r2SCAN run on Mg2Ni3Si Laves phase, -3% axial strain in the [0001] direction finished: average DOS within approximately ±0.2 eV of the Fermi level = 0.339 states/eV per atom, elastic strain energy = 9.480 meV per atom, axial stress under uniaxial loading (tensile positive) = -7.782 GPa
TASK run on TeO3 (space group P6322) finished: computed energy gap = 1.30 eV; vs expt.: TeO3 (VF3-type rhombohedral (phase I, beta-TeO3), R-3c): band gap = 3.25 eV (powder)
PET-OMat-S (machine-learned potential) run on tetragonal FeCoNi2 (space group No. 139), +2.4% isotropic strain within the (001) plane finished: elastic strain energy = 9.591 meV per atom, average in-plane normal stress (+ tensile, − compressive) = 5.471 GPa
r2SCAN run on rhombohedral MnGe3S2Te2 (space group No. 166) finished: volume per atom = 22.5 Å³ per atom
PBEsol run on D019 Fe3Ge (space group P63/mmc), +2.4% uniaxial strain along [0001], other dimensions held finished: average nearest-neighbor distance ⟨d_NN⟩ = 2.490 Å, min. Ge–1NN distance = 2.538 Å, longest Ge–X distance (X = first-shell neighbor) = 2.607 Å
LDA run on CdHg4SeTe4 (space group Imm2) (remark: doubtful: it includes the strain energy of another functional's geometry) finished: enthalpy of formation = -0.19 eV atom⁻¹
r2SCAN run on trigonal Pb2Zn4SSe5 (space group No. 156) finished: volume per atom = 26.4 Å³ per atom
PBEsol run on hexagonal LuZr8 (space group No. 191) finished: enthalpy of formation = -0.02 eV atom⁻¹
HSE06 run on tetragonal GaAl4P5 (space group No. 119), in the unit cell of GaAl4As5 finished: longitudinal wave velocity of the polycrystalline aggregate = 7.224 km s⁻¹, v_t (polycrystal) = 4.498 km s⁻¹, Θ_D (elastic) = 520.0 K
HSE06 run on CuAgSbO3 (space group Pc), at 5 GPa finished: volume per atom = 12.8 Å³ per atom
HSE06 run on CaN6 (space group Fddd), -2.4% biaxial strain in the (100) plane finished: computed energy gap = 4.66 eV
HSE06 run on trigonal InPbIO6 (space group No. 149) finished: computed energy gap = 3.25 eV
HSE06 run on Mg3N2 (space group R-3c) finished: computed smallest valence-to-conduction band gap at the same k-point = 2.354 eV; vs expt.: Mg3N2 (anti-bixbyite, Ia-3): band gap = 2.8 eV
PBEsol run on CuIn2S4 (space group I-4) finished: enthalpy of formation = -0.42 eV atom⁻¹
MACE-MPA-0 (machine-learned potential) run on tetragonal Ti2NbAl (space group No. 123), in the unit cell of Ti2MoAl finished: isotropic shear modulus μ (Hill approximation) = 35.90 GPa, Young's modulus (Voigt–Reuss–Hill average) = 99.73 GPa, elastic stiffness constant C11 = 163.1 GPa, elastic stiffness constant C12 = 156.2 GPa, elastic stiffness constant C13 = 118.3 GPa, elastic stiffness constant C33 = 242.9 GPa
PBEsol run on orthorhombic Ca2PN3 (space group No. 64) finished: median optical excitation energy = 7.344 eV
r2SCAN run on rhombohedral Mg4RhPd2Ag (space group No. 166) finished: computed energy gap = 0.00 eV
HSE06 run on hexagonal Al2CuAgO4 (space group No. 187) finished: volume per atom = 10.5 Å³ per atom
HSEsol run on hexagonal ferrous sulfide (FeS) (space group No. 194) (remark: doubtful: a missing or small moment may come from starting with too little spin, or none) finished: computed smallest valence-to-conduction band gap at the same k-point = 0.654 eV; vs expt.: FeS (P-62c): band gap = 0.1 eV (p-type)
HSE06 run on monoclinic Pd5In (space group No. 12) finished: volume per atom = 15.6 Å³ per atom
DD-PBE0 run on chalcopyrite magnesium silicon phosphide (space group No. 122), +1% axial strain in the [100] direction finished: photon energy at which the absorption coefficient reaches 10 μm⁻¹ = 3.360 eV, reflectivity at 589 nm = 25.55 %, 589 nm refractive index = 3.044, k at 589 nm = 0.000, 193 nm refractive index = 1.919, k at 193 nm = 2.660
PBEsol run on CdGeS2 (space group P4/mmm) finished: average DOS within approximately ±0.2 eV of the Fermi level = 0.090 states/eV per atom, isotropic shear modulus μ (Hill approximation) = 40.69 GPa, Young's modulus (Voigt–Reuss–Hill average) = 104.1 GPa, elastic stiffness constant C11 = 132.2 GPa, elastic stiffness constant C12 = 70.95 GPa, elastic stiffness constant C13 = 34.03 GPa
HISS run on IrGe4 (space group P3121), -1.5% biaxial strain in the (0001) plane finished: computed energy gap = 0.00 eV
PET-OMat-S (machine-learned potential) run on tetragonal Ni4PtAl3 (space group No. 123) finished: isotropic shear modulus μ (Hill approximation) = 73.27 GPa, Young's modulus (Voigt–Reuss–Hill average) = 193.1 GPa, elastic stiffness constant C11 = 269.1 GPa, elastic stiffness constant C12 = 107.0 GPa, elastic stiffness constant C13 = 157.1 GPa, elastic stiffness constant C33 = 210.7 GPa
PBEsol run on tetragonal PbSiGe6 (space group No. 82), -2.25% isotropic strain within the (110) plane finished: volume per atom = 23.6 Å³ per atom
r2SCAN run on tetragonal IrAlO4 (space group No. 109), at 10 gigapascals finished: average DOS within approximately ±0.4 eV of the Fermi level = 0.284 states/eV per atom
PET-OMAD-S (machine-learned potential) run on D019 MoIr3, -1.5% axial strain in the [1-100] direction finished: elastic strain energy = 5.163 meV per atom, axial stress under uniaxial loading (tensile positive) = -7.732 GPa
PBEsol run on Sc2TeS (space group P4/mmm) finished: enthalpy of formation = -1.40 eV atom⁻¹
PBEsol run on Pt2Ni9Ge (space group I4/mmm), I4/mmm order with 67% unlike pairs finished: incompressibility = 231 GPa
r2SCAN run on MgLa2Cu3Al4 (space group P-4m2) finished: volume per atom = 19.9 Å³ per atom
optB86b-vdW run on Mg5BeNiSe8 (space group Immm) finished: computed energy gap = 0.00 eV
TASK run on orthorhombic Y2TiHf3Ir6 (space group No. 71) finished: average DOS within approximately ±0.4 eV of the Fermi level = 0.543 states/eV per atom